Computed values

stannic selenide (R-3m, No. 166) by HSE06+D3 -> calculated band gap 0.77 eV [experiment: SnSe2 (phase not stated): band gap 1.0 eV (single crystal, indirect)]
Ba2CdWO6 (R-3) by HSE -> calculated band gap 4.70 eV
W-Al compound W<sub>4</sub>Al (I4/m, No. 87) by GGA-PBE -> calculated band gap 0.00 eV
γ-lithium metaborate by HSE -> calculated band gap 9.20 eV [experiment: LiBO2 (P21/c): optical gap 7.56 eV (vacuum-UV transmission cutoff)]
Ca<sub>2</sub>Ga<sub>2</sub>Sb (calcium gallium antimonide) (R-3m, No. 166) by r²SCAN -> calculated band gap 0.00 eV
SrCdNbN3 (Cc) by HSE -> calculated band gap 3.09 eV
thallium antimony disulfide (C2/c, No. 15) by HSE -> calculated band gap 1.30 eV [experiment: TlSbS2 (P-1): band gap 1.42 eV (thermal gap, conductivity vs temperature)]
Sr<sub>4</sub>ON<sub>2</sub> (C2/m, No. 12) by HSE -> calculated band gap 0.60 eV
Rh<sub>3</sub>Tc<sub>4</sub>B<sub>2</sub>C<sub>2</sub> (Fmmm, No. 69) by r²SCAN -> calculated band gap 0.00 eV
Li2SiF6 (P312) by HSE -> calculated band gap 10.92 eV
NaBaCoH<sub>6</sub> (sodium barium cobalt hydride) (F-43m, No. 216) by HSE -> calculated band gap 4.39 eV
yttrium tungstate (C2/c, No. 15) by r2SCAN+rVV10 -> calculated band gap 4.17 eV
NaHgP (sodium mercury phosphide) (P6<sub>3</sub>/mmc, No. 194) by HSE -> calculated band gap 0.00 eV
caesium germanium iodide (R3m, No. 160) by evGW0 -> calculated band gap 1.51 eV [experiment: band gap 1.6 eV]
thallium(I) tricyanomethanide (P-1, No. 2) by DD-r2SCANH with spin-orbit coupling -> calculated band gap 4.95 eV
MoO<sub>3</sub>·H<sub>2</sub>O (C2, No. 5) by r2SCAN+D4 -> calculated band gap 2.22 eV
HgBa<sub>2</sub>SbO<sub>6</sub> (R-3, No. 148) by r²SCAN -> calculated band gap 0.00 eV
MgPdCl<sub>5</sub> (magnesium palladium chloride) (P-1, No. 2) by HSE -> calculated band gap 0.67 eV
Mg<sub>2</sub>IrH<sub>2</sub> (magnesium iridium hydride) (Cmmm, No. 65) by r²SCAN -> calculated band gap 0.00 eV
Tc<sub>2</sub>Os<sub>7</sub>C (technetium osmium carbide) (P-6m2, No. 187) by r²SCAN -> calculated band gap 0.00 eV
MoMg<sub>2</sub>Te<sub>2</sub>Cl<sub>4</sub> (P3m1, No. 156) by r2SCAN+rVV10 -> calculated band gap 1.07 eV
caesium hexachloroantimonate (C2/c, No. 15) by HSE -> calculated band gap 3.41 eV
AlB (P63/mmc) by r2SCANh -> calculated band gap 0.00 eV
Rb<sub>4</sub>AuCl<sub>3</sub> (rubidium gold chloride) (P4/mmm, No. 123) by evGW0 -> calculated band gap 4.48 eV